DFT results

vdW-DF3-opt2 run on PGO (P3) finished: formation energy per atom = -1.54 eV/atom
BLYP run on LaCuOS (P4/nmm) finished: formation energy per atom = -2.10 eV/atom
HSEsol run on alpha-lithium iodate finished: formation energy per atom = -0.94 eV/atom; vs experiment: formation enthalpy -120.31 kcal/mol (298 K)
rVV10 run on double perovskite lanthanum magnesium titanate finished: formation energy per atom = -3.50 eV/atom
r2SCAN+rVV10 run on Ba2 Ga1 Te5 Y1 (Cmc2_1) finished: formation energy per atom = -1.55 eV/atom
BLYP run on indium orthovanadate-III finished: formation energy per atom = -2.16 eV/atom
r2SCAN+D3 run on Ag2 K1 P1 S4 (I-42m) finished: formation energy per atom = -0.60 eV/atom
r2SCAN-L run on CdCl2-type nickelous chloride finished: formation energy per atom = -0.96 eV/atom; vs experiment: formation enthalpy -304.8 kJ/mol, or -1.053 eV/atom (298 K, JANAF review of thermochemical data)